Simulation summary

RaCa2As2 (P-3m1) by HSE06 hybrid DFT => theoretical E_g^dir 2.207 eV
PoGa2Se4 (I4/m), (100) surface, 7.5 Å film by N12-SX => theoretical E_g^dir 2.380 eV
Rb2MgHF3, (100) film, about 10 Å thick ({100} on the underlying tetragonal axes), with Tl for the outermost Rb by HSE06 hybrid DFT => theoretical E_g^dir 3.645 eV
KInO2 (#194), (11-20)-oriented surface, 6.6 Å film by HSE06 hybrid DFT => theoretical E_g^dir 3.332 eV
Ag2HgGeSe3Te (#8), (010)-oriented surface, 4.2 Å film by MS0 => theoretical E_g^dir 1.883 eV
Ca2HgBr6 (#12), freestanding sheet, 1 layer by HSE06+D3(BJ) => theoretical E_g^dir 3.513 eV, hole effective mass m_h* harmonically averaged over directions 1.026 m0
PdAgO2 (#12), (100)-oriented surface, 11.5 Å film by MS0 => theoretical E_g^dir 0.719 eV
SnGeTe2 (Pmc21), sheet, 1 layer by rVV10 => theoretical E_g^dir 0.950 eV
MgCd2HgTe4 (#156), (11-20)-oriented surface, 11.5 Å film by HSE06 hybrid DFT => theoretical E_g^dir 1.992 eV
Ba2MgAl2As4 (#12), (010)-oriented surface, 4.0 Å film by HSE06 hybrid DFT => theoretical E_g^dir 1.952 eV
Mg2SeI2 (#164), freestanding sheet, 1 layer by HISS+SOC => theoretical E_g^dir 4.159 eV
ScNbO4 (C2/m) by DFT-LDA => theoretical E_g^dir 3.663 eV; vs measured: ScNbO4 (monoclinic wolframite-type, P2/c): band gap 4.8 eV (powder, UV-vis diffuse reflectance)
InAlO3 (Pnma), (100) surface, 5.2 Å film by TASK => theoretical E_g^dir 3.028 eV
K2SnBr4 (C2/m) by evGW0@r2SCAN => theoretical E_g^dir 4.362 eV
Be2HgZnTe4 (P3m1), (11-20) surface, 4.2 Å film by HSE06 hybrid DFT => theoretical E_g^dir 3.307 eV
AgPS (Pnma), (100) surface, 11.8 Å film by HSE06 hybrid DFT => theoretical E_g^dir 1.073 eV